Calculated properties

Within DFT (LDA), AuAg2In3 (space group No. 38) is found to have a mean atomic volume of 19.3 Å3/atom.

lonsdaleite Si ([1-100] axis strained by +1%, remaining dimensions unchanged) was studied in PW91 (remark: without LO-TO splitting), where its highest optical phonon frequency at Γ equals 495 cm⁻¹. Measurements on unstrained Si (4-layer polytype, P63/mmc) find a highest zone-centre phonon of 516 cm⁻¹ (powder, Raman at room temperature).

Cd7SeSTe5 (space group No. 8) was studied in WC, where its directionally averaged hole effective mass (harmonic mean) equals 0.146 mₑ.

hcp Mg (space group P63/mmc) was studied in RPBE+D3 (remark: doubtful), where its mean Fermi speed equals 9.122 10⁵ m/s.